Simulation summary

Compound & System & Method & Calculated direct gap E$_g$,dir [eV] & experiment \\
\hline
alpha-CsCl & (001)-plane biaxial strain: +1.5%, cell clamped out of plane & revPBE & 4.973 & unstrained CsCl (Pm-3m): band gap = 8.3 eV \\